{"compound": "tetragonal K₄TeSe", "space_group": "P4/mmm", "method": "vdW-DF-cx", "ΔHf [eV atom⁻¹]": -1.18}
{"compound": "hexagonal potassium zinc antimonide (KZnSb)", "space_group": "P-6m2", "method": "GW (G₀W₀@HSE06)", "calculated smallest direct gap [eV]": 1.544}
{"compound": "cubic TaMn₄Ru intermetallic", "space_group": "F-43m", "system": "-1% (111) biaxial strain", "method": "HSE06 hybrid DFT", "average DOS within approximately ±0.2 eV of the Fermi level [states/eV per atom]": 0.469, "elastic strain energy [meV per atom]": 3.949, "average in-plane normal stress (+ tensile, − compressive) [GPa]": -5.301}
{"compound": "tetragonal indium gallium aluminum nitride (InGaAl₂N₄)", "space_group": "I-4", "method": "r2SCAN meta-GGA", "minimum optical phonon frequency ω_min at the Γ point (imaginary modes negative) [1/cm]": 181.8}
{"compound": "tetragonal Sr₂CuInO₃S", "space_group": "P4/nmm", "method": "r2SCAN meta-GGA", "remark": "without LO-TO splitting", "highest Γ-point phonon frequency [1/cm]": 655}
{"compound": "NaIF6", "space_group": "R-3", "method": "vdW-DF-C09", "minimum optical phonon frequency ω_min at the Γ point (imaginary modes negative) [1/cm]": 89.91}
{"compound": "cubic magnesium lead oxide (Mg₆PbO₈)", "space_group": "Fm-3m", "method": "HSE06 hybrid DFT", "calculated bandgap energy [eV]": 3.82}
{"compound": "trigonal Mo₄AsP₇", "space_group": "P3m1", "method": "GGA-PBEsol", "isotropic shear modulus μ (Hill approximation) [GPa]": 76.99, "Hill-averaged Young's modulus [GPa]": 197.1, "frequency of the highest optical mode at Γ in the computed cell [1/cm]": 533.3, "formation energy referenced to the P-6m2 phases of MoAs₂ and MoP₂ [meV per atom]": 8.023, "νH": 0.280, "longitudinal wave velocity of the polycrystalline aggregate [km/s]": 6.619}
{"compound": "rhombohedral barium lanthanum ruthenium oxide (Ba₂LaRuO₆)", "space_group": "R-3", "system": "-1% [0001] uniaxial strain", "method": "DFT-LDA", "remark": "not the ground state", "calculated bandgap energy [eV]": 0.00}
{"compound": "AuBO2", "space_group": "Fmmm", "method": "HSE06 hybrid DFT", "mean atomic volume [Å³/atom]": 14.4}
{"compound": "hexagonal TeO₃", "space_group": "P6₃22", "method": "HSE06 hybrid DFT", "calculated smallest direct gap [eV]": 2.074}
{"compound": "ZrTiIr", "space_group": "Imma", "method": "HISS", "calculated bandgap energy [eV]": 0.00}
{"compound": "NbMo5Ir2", "space_group": "P-4m2", "method": "GGA-PBEsol", "remark": "without LO-TO splitting", "highest Γ-point phonon frequency [1/cm]": 322}
{"compound": "monoclinic scandium copper tin sulfide (ScCuSnS₃)", "space_group": "P2₁/m", "method": "GGA-PBEsol", "transverse sound velocity vt of the polycrystalline aggregate [km/s]": 2.199, "Debye characteristic temperature from elastic data [K]": 274.9}
{"compound": "ScNb2B6", "space_group": "P6/mmm", "method": "HSEsol", "calculated bandgap energy [eV]": 0.00}
{"compound": "orthorhombic ZnGeN₂", "system": "+2% strain along [100], no Poisson relaxation", "observed": "unstrained ZnGeN2 (Pna21): highest zone-centre phonon 785.9 cm⁻¹ (single crystal, polarized micro-Raman)", "method": "GGA-PBEsol", "remark": "without LO-TO splitting", "highest Γ-point phonon frequency [1/cm]": 746}
{"compound": "Zn2SnGeP4", "space_group": "I-4", "method": "revPBE0", "calculated smallest direct gap [eV]": 2.708}
{"compound": "rhombohedral rubidium yttrium oxide (RbYO₂)", "space_group": "R-3m", "method": "WC", "mean atomic volume [Å³/atom]": 16.8}
{"compound": "monoclinic W₃Si₅Ge", "space_group": "C2", "method": "r2SCAN meta-GGA", "density [g/cm^3]": 10.36, "average nearest-neighbour interatomic distance [angstrom]": 2.562, "a-axis length [angstrom]": 4.620, "lattice parameter b [angstrom]": 7.988, "lattice parameter c [angstrom]": 6.641, "β (conventional cell) [deg]": 90.30}
{"compound": "orthorhombic CsRbLi₂Hg₂Se₄", "space_group": "Cmm2", "method": "AM05", "effective mass of electrons [m0]": 0.35}
{"compound": "trigonal Be₃Zn₃S₅Se", "space_group": "P3m1", "system": "+2% equibiaxial strain in (0001), other strain components zero", "method": "r2SCAN meta-GGA", "calculated bandgap energy [eV]": 2.77}
{"compound": "CdPb3Se2STe", "space_group": "Cm", "method": "r2SCAN meta-GGA", "calculated bandgap energy [eV]": 1.39}
{"compound": "rhombohedral yttrium scandium aluminum nitride (YSc₅AlN₇)", "space_group": "R3m", "system": "-1% [1-100] uniaxial strain", "method": "r2SCAN meta-GGA", "elastic strain energy [meV per atom]": 1.279, "uniaxial stress σ (positive in tension) [GPa]": -3.631}
{"compound": "orthorhombic Al₄N₃P", "space_group": "Pmm2", "method": "HSE06 hybrid DFT", "isotropic shear modulus μ (Hill approximation) [GPa]": 95.66, "Hill-averaged Young's modulus [GPa]": 240.0, "νH": 0.254, "empirical-model Hv [GPa]": 14.44, "longitudinal wave velocity of the polycrystalline aggregate [km/s]": 9.770, "transverse sound velocity vt of the polycrystalline aggregate [km/s]": 5.607}
{"compound": "Sr4S3O", "space_group": "C2/m", "method": "PET-MAD-S 1.6 (machine-learned potential)", "incompressibility [GPa]": 53}
{"compound": "RbCsPdC2", "space_group": "P3m1", "method": "PET-OMAD-S (machine-learned potential)", "minimum optical phonon frequency ω_min at the Γ point (imaginary modes negative) [1/cm]": 36.41}
{"compound": "monoclinic Sn₂GeC₅", "space_group": "Pm", "method": "GGA-PBEsol", "ΔHf [eV atom⁻¹]": 1.05}
{"compound": "orthorhombic AgMg₃Zn₂ intermetallic", "space_group": "Amm2", "method": "HSE06 hybrid DFT", "ΔHf [eV atom⁻¹]": -0.09}
{"compound": "triclinic Na₂AsPS₄", "space_group": "P1", "method": "r2SCAN+D3(BJ)", "remark": "doubtful: it includes the strain energy of another functional's geometry", "ΔHf [eV atom⁻¹]": -0.79}
{"compound": "tetragonal Nb₂MoCu intermetallic", "space_group": "P4/mmm", "method": "GGA-PBEsol", "resistivity–mean free path product in the basal plane [10⁻¹⁶ Ω m²]": 9.047, "c-axis resistivity–mean free path product [10⁻¹⁶ Ω m²]": 7.187}
{"compound": "orthorhombic K₂GeClBr₃", "space_group": "Immm", "method": "HSE06 hybrid DFT", "remark": "without LO-TO splitting", "highest Γ-point phonon frequency [1/cm]": 130}
{"compound": "Cs2RbKClF3", "space_group": "Pm", "method": "r2SCAN meta-GGA", "calculated bandgap energy [eV]": 5.82}